DFT results

Mn3Br5 [P2_1/m] was studied in r2SCAN+U (remark: the magnetic order is undecided), where its maximum local moment m_max equals 4.59 μ_B, its net magnetization equals 0.00 T and its energy of the lowest non-ferromagnetic order relative to the ferromagnetic state equals -99 meV per magnetic atom.

Within HSE06, AgFe3Se5 [P1] is found to have a maximum local moment m_max of 3.72 μ_B and a net magnetization of 0.00 T.

low-temperature 2H-barium manganite was studied in r2SCAN+U, where its maximum local moment m_max equals 2.54 μ_B, its net magnetization equals 0.00 T and its energy of the lowest non-ferromagnetic order relative to the ferromagnetic state equals -99 meV per magnetic atom. In experiments on it, the ordered moment is 1.31 μB (for Mn, at 1.7 K, by neutron diffraction, on a powder).

Within PBE, La2ReO6 [I4/mmm] is found to have a maximum local moment m_max of 0.12 μ_B, a net magnetization of 0.03 T, an absolute DOS spin polarization at EF of 47 % and an energy of the lowest non-ferromagnetic order relative to the ferromagnetic state of 0.1 meV per magnetic atom.

Within r2SCAN, KMoF4 [P4/mbm] is found to have a maximum local moment m_max of 1.66 μ_B, a net magnetization of 0.00 T and an energy of the lowest non-ferromagnetic order relative to the ferromagnetic state of -29 meV per magnetic atom.

Hf3Fe2Ni2Si4 [Imm2] was studied in r2SCAN, where its maximum local moment m_max equals 1.87 μ_B, its net magnetization equals 0.00 T, its absolute DOS spin polarization at EF equals 0.0 % and its energy of the lowest non-ferromagnetic order relative to the ferromagnetic state equals -61.3 meV per magnetic atom.

Within r2SCAN, LiCrSe2 [Fd-3m] is found to have a maximum local moment m_max of 2.97 μ_B, a net magnetization of 0.47 T and an energy of the lowest non-ferromagnetic order relative to the ferromagnetic state of 13 meV per magnetic atom.

Within r2SCAN+U, CsNaCrF6 [F-43m] (remark: the magnetic order is undecided) is found to have a maximum local moment m_max of 1.64 μ_B, a net magnetization of 0.15 T and an energy of the lowest non-ferromagnetic order relative to the ferromagnetic state of 0.0 meV per magnetic atom.

Zr2FeOs3 [P6_3/mmc] was studied in r2SCAN, where its maximum local moment m_max equals 2.70 μ_B, its net magnetization equals 0.00 T, its absolute DOS spin polarization at EF equals 0.0 % and its energy of the lowest non-ferromagnetic order relative to the ferromagnetic state equals -17.7 meV per magnetic atom.

Y4Fe4Co12B3C [P-6m2] was studied in r2SCAN (remark: the magnetic order is undecided), where its maximum local moment m_max equals 2.96 μ_B, its net magnetization equals 0.00 T, its absolute DOS spin polarization at EF equals 0.0 % and its energy of the lowest non-ferromagnetic order relative to the ferromagnetic state equals -4 meV per magnetic atom.

CrSbO4 (chromium antimonate) [P2_1/c] was studied in r2SCAN+U, where its maximum local moment m_max equals 2.43 μ_B, its net magnetization equals 0.00 T and its energy of the lowest non-ferromagnetic order relative to the ferromagnetic state equals -9 meV per magnetic atom.

Ti2Fe5 [P6/mmm] was studied in r2SCAN, where its maximum local moment m_max equals 2.81 μ_B, its net magnetization equals 1.12 T and its absolute DOS spin polarization at EF equals 19 %.

CaCr2O4 (calcium chromite) [Pmmn] was studied in r2SCAN+U, where its maximum local moment m_max equals 2.43 μ_B, its net magnetization equals 0.00 T and its energy of the lowest non-ferromagnetic order relative to the ferromagnetic state equals -42 meV per magnetic atom. As measured, CaCr2O4 (Pnma) has an ordered moment of 2.88 μB (for Cr, 1.5 K, neutron powder diffraction).

Within r2SCAN+U, Ca2FeMoO6 [P21/c] is found to have a maximum local moment m_max of 3.95 μ_B, a net magnetization of 0.40 T and an energy of the lowest non-ferromagnetic order relative to the ferromagnetic state of -80 meV per magnetic atom. As measured, it has an ordered moment of 4 μB (for Fe, neutron diffraction) and a saturation moment per atom of 0.37 μB (monoclinic double perovskite, ceramic, SQUID magnetometry).

GdPd8Bi [P4/m] was studied in r2SCAN (remark: the magnetic order is undecided), where its maximum local moment m_max equals 7.01 μ_B, its net magnetization equals 0.49 T, its absolute DOS spin polarization at EF equals 0.0 % and its energy of the lowest non-ferromagnetic order relative to the ferromagnetic state equals 1 meV per magnetic atom.

Within r2SCAN+U, Rb3Co2O5 [C2/m] is found to have a maximum local moment m_max of 2.85 μ_B, a net magnetization of 0.00 T and an energy of the lowest non-ferromagnetic order relative to the ferromagnetic state of -314 meV per magnetic atom.